crystal  space group  system  functional  result  observed
SnSi2  I-4m2  at 4 GPa  LMBJ  calculated smallest direct gap 0.725 eV  -
PtKRbC₂  P3m1, #156  -  evGW0@r2SCAN  calculated smallest direct gap 1.721 eV  -
In₄ZnMgO₈  R3m, #160  -  SCAN+rVV10  calculated smallest direct gap 1.745 eV  -
MgRb₂GeTe₄  I-42m, #121  -  DFT-LDA  calculated smallest direct gap 0.849 eV  -
RhAsSe  P213  at 20 GPa  HSE06 hybrid DFT  calculated smallest direct gap 2.146 eV  -
ZnHg₃PbTe₅  R3m, #160  -  HSE06 hybrid DFT  calculated smallest direct gap 0.764 eV; hole mass (harmonic mean over directions) 0.270 m_e  -
ZrTeHBr  R3m, #160  -  DD-RSH-CAM+SOC  calculated smallest direct gap 2.401 eV  -
elemental chlorine  Fmmm, #69  at 2 GPa  HSE06+D3(BJ)  calculated smallest direct gap 2.409 eV  -
PbZnP₂  I-42d, #122  on the lattice of ZnSnP2  HSE06 hybrid DFT  calculated smallest direct gap 0.787 eV  -
cubic cadmium monosulfide  F-43m, #216  -1% uniaxial strain along [001]  DFT-LDA  calculated smallest direct gap 0.782 eV  unstrained CdS (sphalerite, F-43m): band gap = 2.42 eV (298 K)
AlGa₄N₅  I-4m2, #119  at 4 GPa  TM  calculated smallest direct gap 2.233 eV  Al0.2Ga0.8N (alloy, P63mc): optical gap = 3.88 eV (film, n-type, on sapphire, from transmission cut-off near 320 nm, nominal composition, optical transmission)
tungstenite (tungsten(IV) sulfide)  P6₃/mmc, #194  -1% uniaxial strain along [1-100]  HSE06+D3(BJ)  calculated smallest direct gap 2.310 eV  WS2 (P63/mmc): smallest direct gap = 1.97 eV (roughly, as the A exciton's energy, at an unstated temperature, by spectroscopic ellipsometry, on exfoliated multilayer flakes)